Task: estimate the M08-HX result for In3Al2AsSb4 [R3m, no. 160] (at 3 GPa).
Answer: calculated energy gap 2.90 eV

Task: estimate the HSE06 result for LaCu2ZnHg [F222, no. 22].
Answer: calculated energy gap 0.00 eV

Q: What does HSE06 give for Nb4Co3Ir5 [P2/m, no. 10]?
A: The calculated energy gap is 0.00 eV.

Task: estimate the SCAN result for TaSi [I41md].
Answer: calculated energy gap 0.00 eV

Q: What does HSE06+D3(BJ) give for beryllium telluride [P-3m1, no. 164]?
A: The calculated energy gap is 2.58 eV.
Measurements on BeTe (zincblende, F-43m) find a band gap of 2.7 eV.

Q: What does HSE06 give for Y2AlInO6 [Cm, no. 8]?
A: The calculated energy gap is 4.38 eV.

Q: What does revTPSS give for TiIr2Cu [I4/mmm]?
A: The calculated energy gap is 0.00 eV.

Task: estimate the MS-B86bl result for Sr2OTe [P4/nmm] (on the lattice of Ba2OTe).
Answer: calculated energy gap 2.53 eV

Q: What does HSE06 give for 6H-SiC [P63mc] (-1% biaxial strain in the (10-10) plane)?
A: The calculated energy gap is 2.87 eV.
As measured, unstrained SiC (6H, P63mc) has a band gap of 3.0 eV (300 K, indirect).

Task: estimate the HSE06 result for barium stannate [Cmcm, no. 63].
Answer: calculated energy gap 3.79 eV
In the lab, BaSnO3 (perovskite, Pm-3m) shows a band gap of 3.2 eV.

Q: What does HSE06 give for BaMg2Ag2 [I4/mmm, no. 139]?
A: The calculated energy gap is 0.00 eV.

Task: estimate the HSE06 result for ZnPbSb2 [I-42d, no. 122].
Answer: calculated energy gap 0.00 eV

Q: What does DD-RSH-CAM give for chalcopyrite ZnSiAs2 [I-42d] (at 6 GPa)?
A: The calculated energy gap is 1.57 eV.
Experimentally, ZnSiAs2 (I-42d) at ambient pressure has a band gap of 1.7 eV.

Task: estimate the PBE0 result for In4GaAs4Sb [I-4m2] (+1.5% biaxial strain in the (001) plane).
Answer: calculated energy gap 0.49 eV

Q: What does LDA give for Nb5Ga [P2/m]?
A: The calculated energy gap is 0.00 eV.

Task: estimate the r²SCAN+rVV10 result for Ga2AsSb [P3m1, no. 156] (at 2 GPa).
Answer: calculated energy gap 0.00 eV
As measured, GaAs0.5Sb0.5 (alloy, F-43m) at ambient pressure has a band gap of 0.81 eV.

Task: estimate the HSE06 result for K2Li4BiAs [Pmm2].
Answer: calculated energy gap 0.84 eV

Task: estimate the r²SCAN+rVV10 result for KNa2TlBrCl3 [Pm, no. 6] (+1.5% isotropic strain within the (001) plane).
Answer: calculated energy gap 4.02 eV

Q: What does GW (G₀W₀@HSE06) give for Ga5Al2SbAs6 [R3m, no. 160]?
A: The calculated energy gap is 0.99 eV.

Task: estimate the GLLB-SC result for half-Heusler LiMgSb [F-43m] (on the lattice of LiMgBi).
Answer: calculated energy gap 2.28 eV

Task: estimate the HSE06 result for Cs2SrMnI2Br4 [I4/mmm].
Answer: calculated energy gap 4.44 eV

Q: What does optB86b-vdW give for tetradymite-type Bi2Te2Se (under uniaxial strain of +3% in the [1-100] direction, other dimensions fixed) (remark: doubtful: the gap is so narrow that the bands may be crossed or inverted)?
A: The calculated energy gap is 0.05 eV.
In the lab, unstrained Bi2Te2Se (R-3m) shows a band gap of 0.3 eV.

Q: What does HSE06 give for PtCu [P4/nmm, no. 129]?
A: The calculated energy gap is 0.00 eV.

Task: estimate the QSGW result for NaGeP [P3m1].
Answer: calculated energy gap 1.62 eV